crystal & space group & system & method & remark & result & measured \\
\hline
Sr2Sc2CuAgTe6 & Amm2, No. 38 & - & PET-OMAD-S (machine-learned potential) & - & ΔH_f -1.11 eV atom⁻¹ & - \\
ordered Hg0.4Zn0.6Se0.6Te0.4 & Cm, No. 8 & - & Stillinger-Weber (force field) & - & G_Hill 24.11 GPa; Hill Young's modulus E_H 63.98 GPa; ν_VRH 0.327; polycrystalline longitudinal sound velocity 3.736 km/s; transverse elastic wave velocity in the polycrystal 1.895 km/s; Debye temperature derived from elastic moduli 210.9 K & - \\
orthorhombic ZnSiN2 & Pna21 & B substituting for Zn, 1 in 8 & r2SCAN & - & substitution energy E_sub 3.49 eV & - \\
Ga4NP2As & Cm & (010) surface, 3.7 Å film & HSE12 & - & calculated direct gap E_g,dir 3.385 eV & - \\
WTi3Mo2C6 & C2/m & (100) surface, 13.7 Å film & PBEsol & - & work function Φ 4.19 eV & - \\
GdTaO4 & P2/c, No. 13 & - & optB88-vdW+U+SOC & - & largest single-site spin moment (m_max) 6.794 Bohr magnetons; maximum absolute local orbital moment 0.009 Bohr magnetons & - \\
SrIrSi & P4/nmm, No. 129 & V(Sr) (q = 0) center, 24 atoms per supercell & BEEF-vdW & - & D(E) averaged from about 0.4 eV below to about 0.4 eV above E_F 0.515 states/eV per atom & - \\
Po6Bi5AsSe3 & Cm, No. 8 & - & r2SCAN+D3(BJ) & - & E_mix (ref. Po2As2Se and Po2Bi2Se, both R-3m) 5.354 meV per atom & - \\
ordered YCuGe0.5Sn0.5 & P3m1, No. 156 & (11-20)-oriented surface, 8.7 Å thick film & r2SCAN+SOC & doubtful: it includes the strain energy of another functional's geometry & surface formation energy 1.45 J/m2 & - \\
CdCN2 & R-3m, No. 166 & - & r2SCAN & - & ΔH_f -0.05 eV atom⁻¹ & - \\
Cd2HgS3 & P1 & In substituting for Hg, 1 in 6 & r2SCAN & - & calculated maximum bandgap in the neighbourhood of the Fermi energy 0.908 eV; calculated energy separation between the highest filled and lowest empty states 0.000 eV & - \\
Ca9In4 & I4/m & - & PET-OMat-S (machine-learned potential) & - & bulk modulus K 26 GPa & - \\
SnS & P4/nmm, No. 129 & - & MACE-MPA-0 (machine-learned potential) & - & V/N 25.1 A^3/atom & SnS (Pnma): volume 24.31 Å³/atom (diffraction) \\
ordered Hg0.5Zn0.5Se0.5Te0.5 & P3m1, No. 156 & Hg(Zn) (q = 0) center (next to 4 Te), 32-atom supercell, referenced to the pure elements & MACE-MPA-0+D3(BJ) (machine-learned potential) & - & formation energy 0.68 eV & - \\
Mn5Si3 & P6_3/mcm, No. 193 & Sb(Si) center, 16.7% Sb doping & HSE06 & - & spin polarization near the Fermi level -23.54 %; largest single-site spin moment (m_max) 4.143 Bohr magnetons & - \\
Nb2CSi & P6_3/mmc, No. 194 & vanadium at the niobium position, 1/16 substitution & MGGAC & - & D(E) averaged from about 0.4 eV below to about 0.4 eV above E_F 0.372 states/eV per atom & - \\
ordered In0.2Ga0.4Al0.4P & Cm, No. 8 & (010)-oriented surface, 3.9 Å thick film & HISS & - & calculated electronic band gap 3.03 eV & - \\
PdAg8 & I4/mmm, No. 139 & V(Ag) (q = 0) center (next to 10 Ag and 2 Pd), 27 atoms per supercell & PBEsol & - & D(E) averaged from about 0.4 eV below to about 0.4 eV above E_F 0.271 states/eV per atom & - \\
ordered Rb2K4Sb0.5As0.5Bi & Imm2, No. 44 & - & MACE-MPA-0+D3(BJ) (machine-learned potential) & - & G_Hill 5.41 GPa; Hill Young's modulus E_H 14.10 GPa; max. Γ phonon freq. (computed cell) 144.5 cm⁻¹; E_mix (ref. Rb2K4SbBi and Rb2K4AsBi, both P-6m2) -0.807 meV per atom; ν_VRH 0.303; polycrystalline longitudinal sound velocity 2.497 km/s & - \\
PtTeCl2 & P2_1/m, No. 11 & O(Cl) center (1-fold site), 1/16 substitution & MS-B86bl & - & calculated maximum bandgap in the neighbourhood of the Fermi energy 0.966 eV; calculated energy separation between the highest filled and lowest empty states 0.183 eV & - \\
LaRu2Ga2 & I4/mmm, No. 139 & Pt(Ru) center, 1/10 substitution & PBEsol & - & substitution energy E_sub -1.84 eV & - \\
K2N2F & C2/m, No. 12 & (010)-oriented surface, 7.6 Å thick film & HSE06 & - & calculated electronic band gap 0.00 eV & - \\
Mo8IrRuPt4Ni2 & Imm2, No. 44 & - & PET-OMat-S (machine-learned potential) & - & transverse elastic wave velocity in the polycrystal 2.606 km/s; Debye temperature derived from elastic moduli 354.6 K & - \\
Ba2AuCuAs2 & P-6m2, No. 187 & - & vdW-DF-C09 & - & D(E) averaged from about 0.2 eV below to about 0.2 eV above E_F 0.099 states/eV per atom & - \\
VW5Mo6 & Immm, No. 71 & neutral antisite vanadium on the molybdenum sublattice (next to 1 V and 7 W), 24 atoms per supercell & r2SCAN & - & mean outward displacement of first-shell atoms from the defect site -0.013 angstrom; maximum host-atom displacement 0.015 angstrom & - \\
HfZr2Ti4N7 & R3m & - & PBEsol & - & D(E) averaged from about 0.4 eV below to about 0.4 eV above E_F 0.376 states/eV per atom & - \\
In5Ga2Sn4 & C2/m, No. 12 & - & r2SCAN & - & D(E) averaged from about 0.4 eV below to about 0.4 eV above E_F 0.439 states/eV per atom & - \\
ThPtAl & P-62m & (10-10) surface, 12.5 Å film & HSE06 & - & work function Φ 3.01 eV & - \\
ordered PbSe0.75Te0.25 & Imm2, No. 44 & (100)-oriented surface, 6.2 Å thick film & LDA & - & electron affinity (EA) 3.70 eV & - \\
Ti2Nb3Ge3 & P6_3/mcm, No. 193 & Mo(Ti) center, 1/8 substitution & r2SCAN & - & lattice parameter a 7.613 angstrom; cell length c 5.182 angstrom; average distance from the dopant site to its 8 nearest neighbors 2.637 angstrom; atomic volume change ΔΩ/Ω_0 -0.085 % & - \\
ordered InP0.25As0.75 & Cm, No. 8 & (010)-oriented surface, 4.3 Å thick film & r2SCAN & - & electron affinity (EA) 3.48 eV & - \\
Mg3Pt12Ge & P4/mmm & neutral Mg-on-Pt antisite (site 3 of 5), 32-atom cell, from the pure elements & HSE06 & doubtful: it includes the strain energy of another functional's geometry & formation energy -0.78 eV & - \\